Computed values

SevenNet-0 (machine-learned potential) run on CaSrZrSnO6 in F-43m, no. 216 finished: volume = 14 Å³ per atom
PBEsol run on In5AlN6 in Cm, no. 8, at 5 GPa finished: volume = 14 Å³ per atom
PBE run on AgAuCd2Bi2 in R3m, no. 160 finished: volume = 26 Å³ per atom
GFN1-xTB (tight binding) run on GeSi2N4 in Cc finished: volume = 11 Å³ per atom
PBEsol run on Pt3Cu2Hg3 in P4mm, no. 99, -1% equibiaxial strain in (001) finished: volume = 16 Å³ per atom
PET-OMat-S (machine-learned potential) run on Ta2W2Mo3 in C2/m, no. 12 finished: volume = 17 Å³ per atom
PET-OMat-S (machine-learned potential) run on MoCrSb4 in P2/m, no. 10, -1.5% equibiaxial strain in (001) finished: volume = 23 Å³ per atom
PBEsol run on TaNbAsP in Pmm2, +0.8% uniaxial strain along [010] finished: volume = 16 Å³ per atom
PET-OMat-S (machine-learned potential) run on ordered BeSe0.75S0.25 in P-43m, no. 215, -3% equibiaxial strain in (111) finished: volume = 16 Å³ per atom
PBE+U run on CsNa2CoF5 in P4/mbm, no. 127 finished: volume = 16 Å³ per atom
MACE-MPA-0+D3(BJ) (machine-learned potential) run on ordered Sn0.5Si0.5O2 in Cc, no. 9 finished: volume = 18 Å³ per atom
PBEsol run on KLaMg2O4 in P4/mmm, no. 123, +1.5% equibiaxial strain in (001) finished: volume = 15 Å³ per atom
PBE run on Pb4SSeTe2 in P2/m, no. 10 finished: volume = 32 Å³ per atom
PBEsol run on HfTi2NiSi4 in Pm, no. 6 finished: volume = 14 Å³ per atom
PET-OMat-S (machine-learned potential) run on BaMnSn2 in I4/mmm, no. 139 finished: volume = 32 Å³ per atom
PBE run on Pb2HgSe3 in P-3m1, no. 164, at 3 GPa finished: volume = 27 Å³ per atom
PBE+D3(BJ) run on CuSn2ZnO4 in P4mm, at 1.5 GPa finished: volume = 14 Å³ per atom
PET-OMat-S (machine-learned potential) run on CoNiGeSi in Pmm2, no. 25 (remark: doubtful: it relaxed to a cell whose proportions differ from the given one's by over 8%) finished: volume = 12 Å³ per atom
SevenNet-l3i5 (machine-learned potential) run on IrCoNiSi6 in Imm2, no. 44 finished: volume = 14 Å³ per atom
SevenNet-0 (machine-learned potential) run on CoNi7Ge4Si4 in Pm, no. 6, -2% equibiaxial strain in (010) finished: volume = 13 Å³ per atom
MEAM (force field) run on MnFeCo3Ni3 in P-4m2 finished: volume = 11 Å³ per atom
LDA run on SrAg2Al2 in I4/mmm finished: volume = 21 Å³ per atom
MACE-MPA-0 (machine-learned potential) run on ordered Sn0.375Si0.125Ge0.5 in R3, no. 146, +2% equibiaxial strain in (0001) finished: volume = 26 Å³ per atom
PBEsol run on BiTiO3 in R3m, no. 160 finished: volume = 12 Å³ per atom
PBEsol run on β-Ti3Au in Pm-3n finished: volume = 16 Å³ per atom [measured: volume 16.54 Å³/atom (diffraction)]
PBE run on ordered Mg0.5Zn0.5O in Pmn2_1, no. 31 finished: volume = 12 Å³ per atom
PBE run on IrRhCu6 in P-6m2, no. 187, at 8 GPa finished: volume = 12 Å³ per atom
rigid-ion Morse (force field) run on ZnAl2O4 spinel in Fd-3m, +1.2% biaxial strain in the (001) plane finished: volume = 9 Å³ per atom [measured: unstrained ZnAl2O4 (Fd-3m): volume 9.46 Å³/atom (diffraction)]
GFN1-xTB (tight binding) run on Ge5Si in I-4m2 finished: volume = 24 Å³ per atom
r²SCAN run on BaMgF2Br2 in Cm, no. 8 finished: volume = 23 Å³ per atom
PBEsol run on V3Mn3Sn2 in Pm, no. 6, at 7.5 GPa finished: volume = 13 Å³ per atom
r²SCAN run on Sc3HfRu8 in R3m, no. 160 finished: volume = 16 Å³ per atom